DFT results

PBEsol0 gives FMgO4PSr (No. 15) a V/N of 12 Å³/atom. MACE-MPA-0 (machine-learned potential) predicts that scandium(III) sulfide (Sc2S3) (No. 167) (biaxially strained by +1.6% in the (11-20) plane) has a V/N of 22 Å³/atom. r²SCAN predicts that silver thioarsenate (Ag3AsS4) (No. 121) has a V/N of 23 Å³/atom. Measurements on Ag3AsS4 (Pmn21) find a volume of 22.33 Å³/atom (diffraction). PET-OMat-S+D3(BJ) (machine-learned potential) predicts that scandium iodide (ScI3) (No. 148) (biaxially strained by +1.5% in the (0001) plane) has a V/N of 38 Å³/atom. vdW-DF gives AuLaO (No. 129) a V/N of 22 Å³/atom. r²SCAN gives La3Tl2 (No. 71) a V/N of 33 Å³/atom. GGA-PBEsol predicts that P2SrZn2 (No. 164) has a V/N of 20 Å³/atom. HSE06 predicts that RbScMnCl6 (P312) has a V/N of 31 Å³/atom. LDA predicts that D019 Fe3Ga (P63/mmc) has a V/N of 11 Å³/atom. When Fe3Ga (Pm-3m) is measured, the volume is 12.67 Å³/atom (diffraction). r²SCAN predicts that Ge2HfO8Pb (No. 35) has a V/N of 11 Å³/atom. r2SCAN0 gives CaMnO8S2 (No. 12) a V/N of 13 Å³/atom. PET-OMat-S (machine-learned potential) gives MnFe (Cmmm) a V/N of 11 Å³/atom. PET-OMat-S (machine-learned potential) gives Sn2CGe (P63mc) (-3.6% biaxial strain in the (10-10) plane) a V/N of 22 Å³/atom. MACE-MPA-0 (machine-learned potential) predicts that TiAl2 (Cmmm) has a V/N of 16 Å³/atom. Measurements on TiAl2 (Cmmm) find a volume of 16.09 Å³/atom (diffraction). GGA-PBEsol predicts that titanium(IV) nitride (Ti3N4) (No. 166) has a V/N of 10 Å³/atom. GGA-PBEsol gives KNa2RbS2 (No. 99) a V/N of 26 Å³/atom. r²SCAN predicts that IrRu2 (No. 187) has a V/N of 14 Å³/atom. vdW-DF3-opt2 gives Ba2HgNi (No. 160) a V/N of 37 Å³/atom. GGA-PBEsol predicts that Al4AsP3 (No. 156) has a V/N of 21 Å³/atom. PET-OMat-S (machine-learned potential) predicts that CuAlTe2 (I-42d) has a V/N of 28 Å³/atom. GGA-PBEsol gives NbRu2V3 (No. 123) a V/N of 14 Å³/atom. SOGGA11 gives chalcopyrite CuBSe2 (I-42d) a V/N of 17 Å³/atom. rev-vdW-DF2 predicts that Li2SSnTe2 (No. 156) has a V/N of 24 Å³/atom. GGA-PBEsol predicts that AgAsO3 (C2/m) has a V/N of 12 Å³/atom. Measurements on AgAsO3 (Pca21) find a volume of 13.57 Å³/atom (diffraction).